Simulation summary

We ran GGA-PBE on Ta2HfN3 (space group #164) and found that its a-axis lattice constant is 3.153 Å, its cell parameter along the c axis is 7.700 Å, its crystallographic density Dx is 14.59 g/cm³ and its mean nearest-neighbour distance is 2.222 Å.
We ran SevenNet-0 (machine-learned potential) on Al8Cu2RhTi (space group #89) (remark: doubtful: it relaxed to a cell whose proportions differ from the given one's by over 8%) and found that its formation energy from the elements is -0.35 eV per atom.
We ran HSE06@PBE on M'-YTaO4 (space group P2/c) (+2.4% biaxial strain in the (010) plane, other dimensions held) and found that its calculated minimum vertical band gap is 6.274 eV. Measurements on unstrained YTaO4 (C2/c) find an optical gap of 5.0 eV (single crystal, absorption edge from Tauc plots of polarized transmittance).
We ran r²SCAN on Zn3Cd2Se2Te3 (space group #8) and found that its formation energy from the elements is -0.64 eV per atom.
When omega-Nb (space group P6/mmm) is calculated with GFN1-xTB (tight binding), the average volume per atom is 19.8 Å3/atom. In the lab, Nb (Im-3m) shows a volume of 18.07 Å³/atom (diffraction).
We ran GGA-PBE on TiO2-II (space group Pbcn) (-2% uniaxial strain along [010]) and found that its largest Ti–ligand distance in the first coordination shell is 2.100 Å and its avg. transverse strain εT is 0.589 %.
We ran GGA-PBEsol on Sn2GeSiO8 (space group #82) and found that its shear modulus (VRH average) is 57.43 GPa, its elastic stiffness constant C11 is 363.6 GPa, its elastic stiffness constant C12 is 201.7 GPa, its elastic stiffness constant C13 is 132.6 GPa and its elastic stiffness constant C33 is 221.2 GPa.
When K2MnS2 (space group Ibam) is calculated with r²SCAN (remark: not the ground state), the magnetization M is 1.00 μ_B/atom.